LDA gives TiFeI6 (space group #146) (remark: doubtful) a net spin moment of 0.50 μ_B/atom.
GGA-PBEsol predicts that a thin (11-20)-oriented layer of VN (about 8 Å thick, with titanium in place of the outermost vanadium) has a net spin moment of 0.13 μ_B/atom.
GGA-PBEsol gives the (0001) surface of C40 VSi2 (space group P6422) (8.5 Å film) a net spin moment of 0.22 μ_B/atom.
optB86b-vdW gives the (110) face of MnFePtCo (space group #99) (film thickness 8.0 Å) a net spin moment of 2.13 μ_B/atom.
r²SCAN predicts that the (110) face of Fe2CoNi (space group #47) (film thickness 4.0 Å) has a net spin moment of 2.12 μ_B/atom.
GGA-PBEsol gives a thin (010)-oriented layer of FeNiB2 (roughly 7 angstroms thick, using the ordered phase's crystallographic axes, outermost iron atoms replaced by palladium) a net spin moment of 0.08 μ_B/atom.
GGA-PBEsol predicts that CsTiBr3 (space group #194) has a net spin moment of 0.28 μ_B/atom.
GGA-PBEsol predicts that the (001) surface of AuCuFe2Bi2 (space group P-4m2) (15.2 Å film) has a net spin moment of 0.91 μ_B/atom.
GGA-PBE predicts that the (11-20) surface of FePd (space group R-3m) (9.5 Å film) has a net spin moment of 1.64 μ_B/atom.
GGA-PBE gives a two-dimensional structure of VMn3O8 (space group #166) (1-layer slab) a net spin moment of 0.83 μ_B/atom.
vdW-DF gives the (100) face of CoNi6 (space group #12) (film thickness 9.9 Å) a net spin moment of 0.80 μ_B/atom.
LDA predicts that the (100) face of Pd2Ni3 (space group #12) (film thickness 11.2 Å) has a net spin moment of 0.54 μ_B/atom.
r²SCAN+rVV10 gives the (11-20) surface of CrN (space group P-6m2) (8.0 Å film) a net spin moment of 0.49 μ_B/atom.
GGA-PBE gives Ba2SnRuO6 (space group #123) a net spin moment of 0.22 μ_B/atom.
LDA gives the (001) face of MnZnTe2 (space group #58) (film thickness 8.3 Å) a net spin moment of 1.09 μ_B/atom.
r²SCAN gives HfTiZrNbO8 (space group P2) a net spin moment of 0.08 μ_B/atom.
r²SCAN+rVV10 predicts that a two-dimensional structure of ReAg2Cl6 (space group #148) (2 layers thick) has a net spin moment of 0.33 μ_B/atom.
optB86b-vdW predicts that the (001) face of MnAu2 (space group #139) (film thickness 17.4 Å) has a net spin moment of 1.37 μ_B/atom.
GGA-PBE predicts that CoCu (space group #187) has a net spin moment of 0.82 μ_B/atom.
GGA-PBEsol predicts that the (11-20) surface of CrCdSTe (space group P3m1) (3.8 Å film) has a net spin moment of 1.00 μ_B/atom.
WC predicts that bcc Fe has a net spin moment of 2.19 μ_B/atom. When it is measured, the saturation moment per atom is 2.2 μB (bcc).
GGA-PBEsol gives a thin (11-20)-oriented layer of CoPd (about 8 Å thick, with copper in place of the outermost palladium) a net spin moment of 0.98 μ_B/atom.
rev-vdW-DF2 predicts that a two-dimensional structure of 2H-VTe2 (space group #194) (2 layers thick) has a net spin moment of 0.31 μ_B/atom.
r²SCAN predicts that the (100) face of Fe2Ni (space group #12) (film thickness 6.1 Å) has a net spin moment of 2.14 μ_B/atom.